With PET-MAD-S 1.6 (machine-learned potential), we obtain for MgSn4N5 [Immm] a GH of 81.55 GPa, an E_Hill of 208.3 GPa, a Poisson's ratio νH in the Hill approximation of 0.277, a longitudinal acoustic velocity (polycrystalline average) of 6.004 km/s, a polycrystalline shear wave velocity of 3.334 km/s and a Debye temperature from elastic wave velocities of 471.6 K.
Calculations on C5H12S4 [I-4, #82] with rVV10 yield a single-crystal elastic constant C11 of 20.66 GPa, a single-crystal elastic constant C12 of 12.91 GPa, a single-crystal elastic constant C13 of 7.42 GPa, a single-crystal elastic constant C33 of 22.34 GPa and a single-crystal elastic constant C44 of 0.15 GPa.
Calculations on Ta2IrCo3Ni2 [Cmmm] with r2SCAN yield a net magnetization of 0.23 μ_B/atom.
Calculations on gamma-Fe with MS-B86bl yield an atomic volume of 11.9 A^3/atom. As measured, Fe (Fm-3m) has a volume of 11.58 Å³/atom (diffraction).
Calculations on ScPt6Ag [P4/mmm, #123] ((001) in-plane biaxial strain of +1.6%, no out-of-plane cell relaxation) with r²SCAN-L yield a density of states within about 0.2 eV of the Fermi energy of 1.023 states/eV per atom, an E_strained − E_unstrained of 10.02 meV per atom and an average in-plane normal stress (+ tensile, − compressive) of 6.165 GPa.
With AK13, we obtain for Ga2AlB2As5 [Cm, #8] (+1% isotropic strain within the (010) plane) an electron band mass of 0.28 m_0.
With r²SCAN+rVV10+SOC, we obtain for Ru4CoIr7 [C2] (-3.6% uniaxial strain along [010]) a density of states within about 0.4 eV of the Fermi energy of 0.938 states/eV per atom.
Calculations on AgAlO2 [Pna21] (+1% biaxial strain in the (001) plane) with HSE06 yield a calculated band gap of 2.39 eV. In the lab, unstrained AgAlO2 (orthorhombic β, Pna21) shows a band gap of 2.95 eV.
Calculations on ZrNiCuIn [F-43m, #216] with PBEsol yield an atomic volume of 15.5 A^3/atom.
With PET-OMat-S (machine-learned potential), we obtain for Mn2Rh3P [P-3m1, #164] a ΔHf of -0.29 eV atom⁻¹.
With PBEsol, we obtain for CsHfCl3 [P63/mmc, #194] (remark: doubtful) a density of states within about 0.2 eV of the Fermi energy of 0.527 states/eV per atom.
Calculations on Ga2Sc3N5 [C2/m] with PBEsol yield a hole effective mass mh* harmonically averaged over directions of 0.471 m_0.
With PET-MAD-S 1.6+D3(BJ) (machine-learned potential), we obtain for KCdInCl6 [P312, #149] a ΔHf of -1.66 eV atom⁻¹.
Calculations on CoAs2O6 [P-31m, #162] with LAK (remark: doubtful: it includes the strain energy of another functional's geometry) yield a ΔHf of -1.44 eV atom⁻¹.
With MACE-MPA-0 (machine-learned potential), we obtain for Ta3CaN [Cmcm, #63] an atomic volume of 16.9 A^3/atom.
With r2SCAN, we obtain for BeAg2SnS4 [I-42m] a single-crystal elastic constant C33 of 101.4 GPa, a single-crystal elastic constant C44 of 26.00 GPa, a Poisson's ratio νH in the Hill approximation of 0.351, a longitudinal acoustic velocity (polycrystalline average) of 4.556 km/s, a polycrystalline shear wave velocity of 2.183 km/s and a Debye temperature from elastic wave velocities of 264.4 K.
Calculations on Al2GeS [I-42d, #122] (at 4 GPa) with B1WC yield a calculated band gap of 1.76 eV.
With MACE-MPA-0 (machine-learned potential), we obtain for Ti8CoPd3 [P4/mmm, #123] an incompressibility of 161 GPa.
Calculations on CuVO3 [Im-3, #204] (-0.8% isotropic strain within the (111) plane) with r²SCAN-L yield a calculated band gap of 0.00 eV.
Calculations on Ti3NbFe [C2/m, #12] (at 6 GPa) with PBEsol yield an atomic volume of 14.4 A^3/atom.
Calculations on Ti2RuNi2Ga5 [P4/mmm] with PET-OMat-S (machine-learned potential) (remark: without LO-TO splitting) yield a highest-frequency Γ mode without LO–TO splitting of 247 1/cm.
With r2SCAN, we obtain for D03 Fe3Ge ((110) in-plane biaxial strain of +2%, no out-of-plane cell relaxation) a net magnetization of 1.75 μ_B/atom. Experimentally, unstrained Fe3Ge (Fm-3m) has a saturation moment per atom of 1.323 μB (saturation magnetisation).
With BEEF-vdW, we obtain for CsPrS2 [R-3m, #166] (at 1 GPa) a net magnetization of 0.50 μ_B/atom.
With HSE06, we obtain for LaFe2C2 [I4/mmm, #139] an atomic volume of 12.2 A^3/atom.